{"formula": "hexagonal SrLiSn", "sg": "No. 194", "xc": "MACE-MPA-0 (machine-learned potential)", "Voigt–Reuss–Hill shear modulus [GPa]": 18.87, "polycrystalline Young's modulus (Hill) [GPa]": 44.55, "C11 [GPa]": 59.70, "C12 [GPa]": 16.23, "C13 [GPa]": 6.03, "C33 [GPa]": 39.92}
{"formula": "orthorhombic FeS2", "sg": "No. 58", "case": "lattice fixed to that of FeSe2", "experiment": "unstrained FeS2 (Pa-3): Poisson's ratio 0.16 (295 K, Voigt-Reuss-Hill average of measured elastic constants); unstrained FeS2 (phase not stated): Debye temperature 645 K (100 to 300 K, calorimetric, chosen to fit specific heat at 100-300 K); unstrained FeS2 (pyrite, Pa-3): shear modulus 125.7 GPa (298 K, isotropic average), Young's modulus 286.8 GPa (298 K, average value), longitudinal speed of sound 7.9 km/s (mean value for mineral), transverse speed of sound 5.45 km/s", "xc": "PET-OMAD-S (machine-learned potential)", "Voigt–Reuss–Hill shear modulus [GPa]": 76.54, "polycrystalline Young's modulus (Hill) [GPa]": 161.9, "Voigt-Reuss-Hill Poisson ratio ν_VRH": 0.058, "longitudinal wave velocity of the polycrystalline aggregate [km s⁻¹]": 6.245, "transverse acoustic velocity v_T in polycrystalline form [km s⁻¹]": 4.279, "Debye temperature Θ_D from the average sound velocity [K]": 552.0}
{"formula": "rock-salt ScN", "xc": "DFT (PBE)", "Voigt–Reuss–Hill shear modulus [GPa]": 156.2, "polycrystalline Young's modulus (Hill) [GPa]": 371.3, "C11 [GPa]": 387.0, "C12 [GPa]": 105.0, "C44 [GPa]": 167.2, "Voigt-Reuss-Hill Poisson ratio ν_VRH": 0.189}
{"formula": "monoclinic CoV2S2Se2", "sg": "No. 8", "xc": "PET-OMat-S (machine-learned potential)", "Voigt–Reuss–Hill shear modulus [GPa]": 61.13, "polycrystalline Young's modulus (Hill) [GPa]": 147.5}
{"formula": "6H-CdI2", "sg": "No. 156", "experiment": "CdI2 (CdI2 type, P-3m1): shear modulus 8.51 GPa (298 K, Hill average of single-crystal elastic constants, Brillouin scattering)", "xc": "DFT (LDA)", "Voigt–Reuss–Hill shear modulus [GPa]": 11.19, "polycrystalline Young's modulus (Hill) [GPa]": 28.68, "ΔE relative to R-3m [meV atom⁻¹]": -0.21}
{"formula": "trigonal YAlN2", "sg": "No. 156", "xc": "MACE-MPA-0 (machine-learned potential)", "Voigt–Reuss–Hill shear modulus [GPa]": 83.68, "polycrystalline Young's modulus (Hill) [GPa]": 217.3, "C11 [GPa]": 304.1, "C12 [GPa]": 139.9, "C13 [GPa]": 82.89, "C33 [GPa]": 399.3}
{"formula": "tetragonal ordered Ge0.75Sn0.25", "sg": "No. 115", "xc": "PET-OMAD-S (machine-learned potential)", "Voigt–Reuss–Hill shear modulus [GPa]": 28.57, "polycrystalline Young's modulus (Hill) [GPa]": 73.06, "C11 [GPa]": 97.63, "C12 [GPa]": 25.32, "C13 [GPa]": 41.83, "C33 [GPa]": 81.63}
{"formula": "PbZnS2", "sg": "R-3m", "xc": "DFT (PBEsol)", "Voigt–Reuss–Hill shear modulus [GPa]": 21.43, "polycrystalline Young's modulus (Hill) [GPa]": 58.66, "C11 [GPa]": 94.18, "C12 [GPa]": 65.94, "C13 [GPa]": 57.86, "C33 [GPa]": 121.1}
{"formula": "triclinic Hf4SO7", "sg": "No. 1", "xc": "SevenNet-l3i5 (machine-learned potential)", "Voigt–Reuss–Hill shear modulus [GPa]": 62.25, "polycrystalline Young's modulus (Hill) [GPa]": 161.4, "Voigt-Reuss-Hill Poisson ratio ν_VRH": 0.297, "longitudinal wave velocity of the polycrystalline aggregate [km s⁻¹]": 4.703, "transverse acoustic velocity v_T in polycrystalline form [km s⁻¹]": 2.528, "Debye temperature Θ_D from the average sound velocity [K]": 365.1}
{"formula": "Y4PSe3", "sg": "Pm-3m", "xc": "SevenNet-l3i5 (machine-learned potential)", "Voigt–Reuss–Hill shear modulus [GPa]": 32.33, "polycrystalline Young's modulus (Hill) [GPa]": 86.00, "C11 [GPa]": 190.6, "C12 [GPa]": 31.18, "C44 [GPa]": 15.82}
{"formula": "TlAlPAs", "sg": "P3m1", "xc": "DFT (r2SCAN)", "Voigt–Reuss–Hill shear modulus [GPa]": 33.19, "polycrystalline Young's modulus (Hill) [GPa]": 84.97, "C11 [GPa]": 111.7, "C12 [GPa]": 44.78, "C13 [GPa]": 32.60, "C33 [GPa]": 136.4}
{"formula": "trigonal CuZn5O6", "sg": "No. 156", "xc": "MACE-MPA-0 (machine-learned potential)", "Voigt–Reuss–Hill shear modulus [GPa]": 33.58, "polycrystalline Young's modulus (Hill) [GPa]": 92.71, "C11 [GPa]": 181.9, "C12 [GPa]": 115.0, "C13 [GPa]": 95.49, "C33 [GPa]": 187.3}
{"formula": "HfTiVN3", "sg": "P3m1", "xc": "PET-OMAD-S (machine-learned potential)", "Voigt–Reuss–Hill shear modulus [GPa]": 140.7, "polycrystalline Young's modulus (Hill) [GPa]": 357.6, "C11 [GPa]": 427.3, "C12 [GPa]": 146.1, "C13 [GPa]": 199.1, "C33 [GPa]": 397.2}
{"formula": "L12 LaSn3", "sg": "No. 221", "experiment": "Young's modulus 64 GPa (nanoindentation), C11 70.5 GPa (295 K, inelastic neutron scattering), C12 42 GPa (295 K, inelastic neutron scattering), C44 33.5 GPa (295 K, inelastic neutron scattering)", "xc": "DFT (r2SCAN)", "Voigt–Reuss–Hill shear modulus [GPa]": 29.45, "polycrystalline Young's modulus (Hill) [GPa]": 75.70, "C11 [GPa]": 86.86, "C12 [GPa]": 44.78, "C44 [GPa]": 36.88, "Voigt-Reuss-Hill Poisson ratio ν_VRH": 0.285}
{"formula": "orthorhombic ordered Cd0.5Zn0.5Te", "sg": "No. 26", "xc": "Stillinger-Weber (force field)", "Voigt–Reuss–Hill shear modulus [GPa]": 20.04, "polycrystalline Young's modulus (Hill) [GPa]": 52.69, "Voigt-Reuss-Hill Poisson ratio ν_VRH": 0.315, "longitudinal wave velocity of the polycrystalline aggregate [km s⁻¹]": 3.578, "transverse acoustic velocity v_T in polycrystalline form [km s⁻¹]": 1.861, "Debye temperature Θ_D from the average sound velocity [K]": 197.2}
{"formula": "tetragonal RbKNb2O6", "sg": "No. 123", "xc": "SevenNet-l3i5 (machine-learned potential)", "Voigt–Reuss–Hill shear modulus [GPa]": 104.9, "polycrystalline Young's modulus (Hill) [GPa]": 261.7, "C11 [GPa]": 305.8, "C12 [GPa]": 138.6, "C13 [GPa]": 73.39, "C33 [GPa]": 370.2}